Calculated properties

[r2SCAN+rVV10, at 300 K with vibrations] CsCl-type cesium iodide: cell volume per atom = 48.4 Å³/atom; vs measured: volume = 47.62 Å³/atom (diffraction)
[r2SCAN+D3] tetragonal zinc bromide (I4_1/acd): cell volume per atom = 29.0 Å³/atom; vs measured: volume = 29.42 Å³/atom (diffraction)
[r2SCAN0] σ-Ta2Al (P42/mnm): cell volume per atom = 16.9 Å³/atom
[BEEF-vdW] trigonal antimony triiodide: cell volume per atom = 48.9 Å³/atom; vs measured: volume = 42.20 Å³/atom (diffraction)
[RPBE] hexagonal SmPd2Al3 (P6/mmm): cell volume per atom = 18.5 Å³/atom; vs measured: volume = 17.76 Å³/atom (diffraction)
[revTPSS] hashemite (barium chromate): cell volume per atom = 15.4 Å³/atom; vs measured: volume = 15.38 Å³/atom (diffraction)
[PBE] CuFeS2 (I-42d): cell volume per atom = 18.0 Å³/atom; vs measured: volume = 18.22 Å³/atom (diffraction)
[PBE+D3] InI (Cmcm): cell volume per atom = 35.9 Å³/atom; vs measured: volume = 37.20 Å³/atom (diffraction)
[PBE+D3] Ba2ZnSi2O7 (C2/c): cell volume per atom = 14.9 Å³/atom; vs measured: volume = 14.81 Å³/atom (293 K, diffraction)
[revPBE+D3] tetragonal thallium indium diselenide: cell volume per atom = 27.3 Å³/atom; vs measured: volume = 27.90 Å³/atom (diffraction)
[PBE] hexagonal Ba4Ge3S9Cl2 (P6_3): cell volume per atom = 29.4 Å³/atom; vs measured: volume = 27.96 Å³/atom (293 K, diffraction)
[PBE] cubic nickel chromite: cell volume per atom = 10.3 Å³/atom; vs measured: volume = 10.24 Å³/atom (302 K, diffraction)
[revTPSS] cubic Fe2MnSi (Fm-3m): cell volume per atom = 10.6 Å³/atom; vs measured: volume = 10.92 Å³/atom (diffraction)
[MS2] cubic CoPt3 (Pm-3m): cell volume per atom = 14.2 Å³/atom; vs measured: volume = 14.06 Å³/atom (diffraction)
[PBE0] wurtzite BeO (P63mc): cell volume per atom = 6.8 Å³/atom; vs measured: volume = 6.90 Å³/atom (diffraction)
[r2SCAN+U] delafossite cuprous ferrite: cell volume per atom = 11.4 Å³/atom; vs measured: volume = 11.41 Å³/atom (diffraction)